Computed values

HgIn4S6 (space group C2/m)
functional: r²SCAN+rVV10
average volume per atom: 22 Å3/atom

TlSbTeSe (space group R3m, #160)
functional: r²SCAN
average volume per atom: 32 Å3/atom

K$_5$CuO$_2$(O$_2$) (space group Cc, #9)
functional: r²SCAN+U
average volume per atom: 21 Å3/atom

sodium metatantalate (NaTaO$_3$) (space group R$\bar{3}$c, #167)
functional: HSE06
average volume per atom: 12 Å3/atom
expt.: NaTaO3 (Pnma): volume = 11.74 Å³/atom (diffraction)

La$_3$Mg$_2$TaO$_9$ (space group P2$_1$/c, #14)
functional: r²SCAN
average volume per atom: 13 Å3/atom

AgGaI$_4$ (space group I$\bar{4}$, #82)
functional: r²SCAN
average volume per atom: 41 Å3/atom

CoTi$_4$I$_3$ (space group Amm2, #38)
functional: r²SCAN
average volume per atom: 28 Å3/atom

Sc$_2$TlC (space group P6$_3$/mmc, #194)
functional: r²SCAN
average volume per atom: 19 Å3/atom